When Al₅GaP₅As (No. 156) ((0001)-plane biaxial strain: -3.6%) is calculated with r²SCAN, the calculated minimum direct energy gap is 2.340 eV.
We ran HSE on Sn2GeTe3 (Immm) and found that its calculated minimum direct energy gap is 0.292 eV.
We ran HSE06+D3 on C₅H₁₁NO₅ (No. 9) (external pressure of 2 GPa) and found that its calculated electronic band gap is 6.90 eV.
When Al₃Co₆Y₂B (No. 187) is calculated with r²SCAN, the electronic DOS in a window of about ±0.4 eV centered on the Fermi energy is 0.679 states/eV per atom, the spin polarization ratio near the Fermi energy is -39.89 % and the maximum atom-resolved spin moment is 0.856 Bohr magnetons.
When BiSnIn (No. 62) ((010)-plane biaxial strain: +0.5%) is calculated with r²SCAN, the electronic DOS in a window of about ±0.4 eV centered on the Fermi energy is 0.516 states/eV per atom.
We ran r²SCAN+D3(BJ) on C₇H₁₀O₅ (No. 1) (remark: doubtful) and found that its cell volume per atom is 8.4 A^3/atom. As measured, C7H10O5 (P1) has a volume of 8.71 Å³/atom (100 K, diffraction).
When ScZr4Tl5 (P4/mmm) is calculated with PET-OMat-S (machine-learned potential), the heat of formation is -0.11 eV atom⁻¹.
We ran vdW-DF-cx on UPd5Al2 (I4/mmm) (+2.25% biaxial strain in the (110) plane) and found that its net magnetic moment μ is 0.27 μ_B/atom.
When AuAgBa₄O₆ (No. 63) (external pressure of 5 GPa) is calculated with r²SCAN, the lattice constant a is 13.16 Å, the unit-cell edge length b is 5.671 Å, the cell length c is 11.12 Å, the density ρ is 7.599 g/cm^3, the average nearest-neighbor distance is 2.225 Å and the minimum first-shell distance around O is 1.997 Å. In the lab, AuAgBa4O6 (Cmcm) shows a = 13.275, b = 5.782, c = 11.396 Å (diffraction, on the paper's own axes).
We ran v2-sregTM on VNi₂AgS₄ (No. 111) (ε_biax = +2% in the (001) plane, all other strains zero) and found that its calculated electronic band gap is 0.00 eV.
When Ag₃Gd₃Si₂Ge (No. 189) is calculated with r²SCAN, the incompressibility is 89 GPa.
We ran MACE-MPA-0 (machine-learned potential) on ordered Pt₂CuSe₁.₅S₁.₅ (No. 156) and found that its cell volume per atom is 18.4 A^3/atom.
We ran r²SCAN on ordered Sr₂InHg₃Sn₁.₅Ge₂.₅ (No. 42) and found that its heat of formation is -0.28 eV atom⁻¹.
When CuCs₅O₂Te (No. 123) is calculated with OFR2, the cell volume per atom is 36.4 A^3/atom.
We ran EAM (force field) on NiFe₇ (No. 47) and found that its incompressibility is 192 GPa.
When Zn₄O₃S (No. 121) is calculated with WC (remark: doubtful: it includes the strain energy of another functional's geometry), the heat of formation is -1.25 eV atom⁻¹.
We ran r²SCAN+D3(BJ) on PdTi₂S₆ (No. 2) (remark: doubtful) and found that its average electron effective mass is 0.39 m_0.
We ran HSE on Ni₂Fe₃ (No. 123) and found that its calculated electronic band gap is 0.00 eV.
We ran HISS on ErRbS₂ (No. 194) (keeping the CsErS₂ lattice) and found that its maximum atom-resolved spin moment is 2.998 Bohr magnetons.
We ran HSE on Ni₄Pt₄CoFe (No. 99) and found that its cell volume per atom is 13.3 A^3/atom.
We ran r²SCAN on YPo (No. 225) and found that its electronic DOS in a window of about ±0.2 eV centered on the Fermi energy is 0.649 states/eV per atom and its ⟨vF⟩ is 7.198 10⁵ m/s.
We ran r²SCAN on Al₂OsB₂ (No. 127) and found that its incompressibility is 239 GPa.
When AlZrHf (No. 194) is calculated with MACE-MPA-0 (machine-learned potential), the heat of formation is -0.30 eV atom⁻¹.
When Zn₃STe₂ (No. 156) (+1% [11̄00] uniaxial strain, lateral dimensions fixed) is calculated with PBEsol+D3, the average electron effective mass is 0.11 m_0.
When B2 PdMn ((001)-plane biaxial strain: -1.2%) is calculated with GGA-PBEsol (remark: not the ground state), the cell volume per atom is 14.5 A^3/atom. Measurements on unstrained PdMn (Pm-3m) find a volume of 15.63 Å³/atom (diffraction).
We ran SOGGA11 on Pd₃NiZr₄Sb₄ (No. 42) (remark: doubtful: it includes the strain energy of another functional's geometry) and found that its heat of formation is -0.50 eV atom⁻¹.
When In₂NiIr₂Zr₃Mg (No. 38) is calculated with GGA-PBEsol, the cell volume per atom is 17.9 A^3/atom.
When Sn₂NbS₆ (No. 148) is calculated with DFT-LDA, the electronic DOS in a window of about ±0.2 eV centered on the Fermi energy is 0.274 states/eV per atom.
When V2Mn4GeSi (P4/mmm) is calculated with DFT-LDA (remark: doubtful: it includes the strain energy of another functional's geometry), the heat of formation is -0.33 eV atom⁻¹.
We ran r²SCAN on ordered Ti₀.₂₅Zr₀.₇₅Ni (No. 47) and found that its electronic DOS in a window of about ±0.2 eV centered on the Fermi energy is 1.006 states/eV per atom.
We ran r²SCAN+D3(BJ) on Ga2SeS (R3m) (remark: without LO-TO splitting) and found that its highest phonon wavenumber at q = 0 (without LO–TO splitting) is 341 cm^-1. In experiments on GaSe0.5S0.5 (alloy, layered hexagonal, P63/mmc), the highest zone-centre phonon is 340 cm⁻¹ (Raman spectroscopy).
When SmSeF (No. 129) is calculated with vdW-DF2, the electronic DOS in a window of about ±0.2 eV centered on the Fermi energy is 1.975 states/eV per atom, the spin polarization ratio near the Fermi energy is 90.46 % and the maximum atom-resolved spin moment is 5.152 Bohr magnetons.